DFT results

Q: What does PBEsol+SOC give for U3Si (I4/mmm) (started as C2/m)?
A: The theoretical energy band gap is 0.00 eV.
In the lab, U3Si (phase not stated) shows a band gap of 0 eV (metallic, no gap).

Task: estimate the EAM (force field) result for orthorhombic Ti2Cu3Ag3 (Pmm2, orthorhombic) (-1.2% biaxial strain in the (001) plane).
Answer: E_strain 2.172 meV/atom and mean in-plane stress σ∥ (positive = tensile) -1.873 GPa

Q: What does r²SCAN+rVV10 give for cubic Sr2HfMoO6 (Fm-3m, cubic) (on the lattice of Ba2HfMoO6)?
A: The spin polarisation near the Fermi level is 100 % and the highest spin magnetic moment among all atomic sites is 1.661 Bohr magnetons.

Q: What does PET-OMat-S (machine-learned potential) give for ScTiCu (P4/nmm)?
A: The volume is 17.5 Å³ per atom.

Q: What does PBEsol+DMFT give for hexagonal Ti2PtAl3 (P63/mmc, hexagonal)?
A: The largest long-lived d-shell local moment in the paramagnetic state is 0.424 Bohr magnetons, the largest instantaneous d-electron local moment is 1.684 Bohr magnetons and the QP mass enhancement is 1.326.

Q: What does HSE06 give for monoclinic LiLu2NbO6 (P21/c, monoclinic) (-1.6% biaxial strain in the (010) plane) (remark: doubtful)?
A: The direction-averaged hole mass mh (harmonic mean) is 2.892 m_e.

Q: What does rev-vdW-DF2 give for WTe2 (Cmce) (on the lattice of MnTe2)?
A: The N(E) within ~0.2 eV of EF is 0.368 states/eV per atom.

Q: What does PBEsol give for monoclinic AgGa2S3Cl (Cm, monoclinic)?
A: The B0 is 32 GPa.

Q: What does r²SCAN give for tetragonal La4ZnCdAs8 (I-42m, tetragonal) (+1% uniaxial strain along [100])?
A: The volume is 24.8 Å³ per atom.

Task: estimate the MACE-MPA-0+D3(BJ) (machine-learned potential) result for trigonal ZrSe2O6 (P-3m1, trigonal) (-1.5% biaxial strain in the (0001) plane).
Answer: volume 15.9 Å³ per atom

Task: estimate the PBEsol result for tetragonal Co3AgAl4 (P4/mmm, tetragonal).
Answer: volume 12.4 Å³ per atom

Task: estimate the PBEsol+SOC result for hexagonal RuGe (P6/mmm, hexagonal) (on the lattice of FeGe).
Answer: N(E) within ~0.2 eV of EF 1.175 states/eV per atom, highest spin magnetic moment among all atomic sites 0.313 Bohr magnetons and largest magnitude of the atomic orbital moment μL 0.012 Bohr magnetons

Q: What does r²SCAN+D3(BJ) give for C14H9I (Pnma)?
A: The lattice parameter a is 23.13 Å, the b is 9.576 Å, the c is 4.804 Å, the D_calc is 1.898 g/cm³, the average nearest-neighbor distance is 1.176 Å and the shortest H–neighbor distance in the first coordination shell is 1.082 Å.
Measurements on it find a = 23.161, b = 9.844, c = 4.833 Å (293 K, diffraction, on the paper's own axes).

Task: estimate the BEEF-vdW result for monoclinic CuGeO3 (P21/c, monoclinic) (-1.5% biaxial strain in the (001) plane).
Answer: theoretical energy band gap 0.00 eV
As measured, unstrained CuGeO3 (Pmma) has an optical gap of 3.5 eV (roughly, at an unstated temperature, from the absorption edge).

Q: What does rVV10 give for orthorhombic CBr3F (Pnma, orthorhombic)?
A: The lowest zone-center optical phonon frequency (negative if imaginary) is 16.47 cm^-1.

Task: estimate the PET-MAD-S 1.6 (machine-learned potential) result for rhombohedral Ag3Ru4 (R-3m, rhombohedral) (+2% biaxial strain in the (0001) plane).
Answer: volume 15.5 Å³ per atom

Task: estimate the PET-OMat-S (machine-learned potential) result for WMoRuCo5 (P1).
Answer: Voigt–Reuss–Hill shear modulus 127.1 GPa, aggregate Young's modulus Y (VRH) 325.0 GPa, maximum zone-centre phonon frequency ω_max of the modelled cell 289.4 cm^-1, relative energy E_rel (reference: Amm2 ordering) -0.004 meV/atom, VRH Poisson's ratio 0.279 and longitudinal sound velocity vl (polycrystalline) 5.960 km s⁻¹

Task: estimate the HISS result for HfTa2SiC4 (P3m1).
Answer: N(E) within ~0.2 eV of EF 0.396 states/eV per atom, Voigt–Reuss–Hill shear modulus 76.45 GPa, aggregate Young's modulus Y (VRH) 203.9 GPa, elastic stiffness coefficient c11 333.3 GPa, elastic stiffness coefficient c12 151.0 GPa and elastic stiffness coefficient c13 145.7 GPa

Q: What does PBEsol give for Sn3GeSi2 (C2221) (remark: doubtful: it relaxed to a cell whose proportions differ from the given one's by over 8%)?
A: The relative energy E_rel (reference: I-4m2 ordering) is -0.577 meV/atom.

Q: What does r²SCAN give for monoclinic Zr4HfWN6 (C2/m, monoclinic)?
A: The E_form is -1.37 eV per atom.

Q: What does PBEsol give for CuCo2Al3 (I4/mmm) (+4.5% shear strain between [100] and [001])?
A: The N(E) within ~0.4 eV of EF is 0.507 states/eV per atom, the E_strain is 10.08 meV/atom and the shearing stress is 6.081 GPa.

Task: estimate the HISS result for rhombohedral Pb4GeS2Se3 (R-3m, rhombohedral) (-0.5% biaxial strain in the (11-20) plane).
Answer: theoretical min. direct gap 0.808 eV

Task: estimate the PBEsol result for trigonal Nb3Mn5Co3Al (P3m1, trigonal).
Answer: volume 12.3 Å³ per atom

Q: What does PET-MAD-S 1.6+D3(BJ) (machine-learned potential) give for orthorhombic PN2F5 (Immm, orthorhombic)?
A: The lowest zone-center optical phonon frequency (negative if imaginary) is -382.2 cm^-1.